Calculated properties

Ni₂CuZn₅ in #139 was studied in r2SCAN meta-GGA, where its lattice constant a equals 5.276 Å, its unit-cell parameter c equals 7.059 Å, its D_calc equals 8.584 g/cm³ and its mean distance to the closest neighbouring atom equals 2.568 Å.
Hg₂Zn₂STe₃ in #6 (at 4 GPa) was studied in r2SCAN meta-GGA, where its lattice constant a equals 7.275 Å, its b equals 4.238 Å, its unit-cell parameter c equals 7.477 Å, its D_calc equals 7.184 g/cm³, its mean distance to the closest neighbouring atom equals 2.524 Å and its shortest center-to-vertex distance in the S coordination polyhedron equals 2.357 Å.
Within r2SCAN meta-GGA, YAgAl in #187 is found to have a lattice constant a of 4.618 Å, a unit-cell parameter c of 7.014 Å, a D_calc of 5.736 g/cm³ and a mean distance to the closest neighbouring atom of 2.828 Å.
Sc₅C₃N in #186 was studied in r2SCAN meta-GGA, where its lattice constant a equals 3.740 Å, its unit-cell parameter c equals 23.13 Å, its D_calc equals 3.257 g/cm³, its mean distance to the closest neighbouring atom equals 2.137 Å, its shortest center-to-vertex distance in the Sc coordination polyhedron equals 2.058 Å and its longest Sc bond length in the first coordination shell equals 2.324 Å.
Within r2SCAN meta-GGA, Sc2HfIr3 in P2/m is found to have a lattice constant a of 4.436 Å, a b of 3.442 Å, a unit-cell parameter c of 6.999 Å, a D_calc of 13.84 g/cm³, a mean distance to the closest neighbouring atom of 2.793 Å and a Hf–neighbour distance averaged over the 14 closest atoms of 2.989 Å.
Sc3In3Al2N8 in P2/m (-3% uniaxial strain along [010]) was studied in r2SCAN meta-GGA, where its lattice constant a equals 5.495 Å, its b equals 6.133 Å, its unit-cell parameter c equals 5.542 Å, its D_calc equals 6.118 g/cm³, its mean distance to the closest neighbouring atom equals 2.162 Å and its shortest center-to-vertex distance in the Al coordination polyhedron equals 2.090 Å.
Experiment gives CuTi2Sb3 (P-4m2) a = 3.924, c = 8.645 Å (diffraction). CuTi₂Sb₃ in #115 was studied in r2SCAN meta-GGA, where its lattice constant a equals 3.784 Å, its unit-cell parameter c equals 8.270 Å, its D_calc equals 7.357 g/cm³, its mean distance to the closest neighbouring atom equals 2.780 Å and its Sb–neighbour distance averaged over the 5 closest atoms equals 2.814 Å.
Mo₂RuRh₃Si₂ in #107 (-0.8% strain applied along the [110] axis) was studied in r2SCAN meta-GGA, where its lattice constant a equals 3.932 Å, its unit-cell parameter c equals 13.89 Å, its D_calc equals 10.17 g/cm³, its mean distance to the closest neighbouring atom equals 2.528 Å, its shortest center-to-vertex distance in the Ru coordination polyhedron equals 2.445 Å and its longest Ru bond length in the first coordination shell equals 2.445 Å.
Within r2SCAN meta-GGA, LaRhP in #194 is found to have a lattice constant a of 4.119 Å, a unit-cell parameter c of 8.429 Å, a D_calc of 7.314 g/cm³ and a mean distance to the closest neighbouring atom of 2.645 Å.
Within r2SCAN meta-GGA, Li₅NCl₂ in #166 is found to have a lattice constant a of 3.614 Å, a unit-cell parameter c of 28.43 Å, a D_calc of 1.853 g/cm³ and a mean distance to the closest neighbouring atom of 2.182 Å.
Ca₃ZnO₄ in #65 was studied in r2SCAN meta-GGA, where its lattice constant a equals 6.557 Å, its b equals 9.386 Å, its unit-cell parameter c equals 3.303 Å, its D_calc equals 4.078 g/cm³, its mean distance to the closest neighbouring atom equals 2.305 Å and its Ca–neighbour distance averaged over the 6 closest atoms equals 2.351 Å.
NaAg₂ScCl₆ in #148 (+2% strain applied along the [11̄00] axis) was studied in r2SCAN meta-GGA, where its lattice constant a equals 6.933 Å, its unit-cell parameter c equals 17.60 Å, its D_calc equals 3.422 g/cm³, its mean distance to the closest neighbouring atom equals 2.551 Å, its shortest center-to-vertex distance in the Sc coordination polyhedron equals 2.497 Å and its longest Sc bond length in the first coordination shell equals 2.503 Å.